Calculated properties

Task: estimate the rVV10 result for C6H2B2Cl2O4 (P-1) (at a pressure of 1 GPa).
Answer: volume 11.9 Å³/atom
Experimentally, C6H2B2Cl2O4 (P-1) at ambient pressure has a volume of 13.04 Å³/atom (100 K, diffraction).

Q: What does PBEsol give for A15 V3Pt (Pm-3n) (under uniaxial strain of -3% in the [111] direction)?
A: The volume is 13.4 Å³/atom.
Experimentally, unstrained V3Pt (Pm-3n) has a volume of 13.89 Å³/atom (diffraction).

Task: estimate the r2SCAN result for Hf3VCo4 (P4/mmm).
Answer: volume 14.9 Å³/atom

Task: estimate the r2SCAN result for corundum-type V2O3 (R-3c) (at 3 GPa).
Answer: volume 9.9 Å³/atom
When V2O3 (R-3c) at ambient pressure is measured, the volume is 9.88 Å³/atom (diffraction).

Task: estimate the PBEsol result for MgPb4SSe4 (I4/m).
Answer: volume 26.3 Å³/atom

Task: estimate the r2SCAN+rVV10 result for 3R graphite (C) (under uniaxial strain of +1% in the [11-20] direction).
Answer: volume 8.8 Å³/atom
Experiment gives unstrained C (R-3m) a volume of 8.74 Å³/atom (diffraction).

Task: estimate the r2SCAN result for YNb2Al4 (I4/mmm).
Answer: volume 18.5 Å³/atom

Q: What does r2SCAN give for T′-type La3Ni2O6 (at a pressure of 2 GPa)?
A: The volume is 13.5 Å³/atom.
In the lab, La3Ni2O6 (I4/mmm) at ambient pressure shows a volume of 13.83 Å³/atom (298 K, diffraction).

Q: What does PBEsol give for BaMgF4 (Cmcm)?
A: The volume is 14.2 Å³/atom.
In the lab, BaMgF4 (Cmc21) shows a volume of 14.50 Å³/atom (200 K, diffraction).

Task: estimate the HSE06+D3 result for C3H9ClSi (P2_1/m).
Answer: volume 11.2 Å³/atom
When it is measured, the volume is 11.72 Å³/atom (157 K, diffraction).

Q: What does r2SCAN+D3(BJ)-ATM+SOC give for C14H4I6N4 (P-1)?
A: The volume is 18.9 Å³/atom.

Task: estimate the r2SCAN+D3(BJ) result for Ga6Te2Se3S (P3m1).
Answer: volume 25.8 Å³/atom